Calculated properties

[PBE] AuPd4Zn2Zr (R-3m), at a pressure of 5 GPa: mean atomic volume = 15.7 Å3/atom
[PBEsol] low quartz (O2Si), +2.25% biaxial strain in (0001), no Poisson relaxation (remark: without LO-TO splitting): highest optical phonon frequency at Γ = 1149 cm⁻¹ [lab value: unstrained O2Si (P3221): highest zone-centre phonon 1157 cm⁻¹ (1.5 K, infrared reflectivity fit)]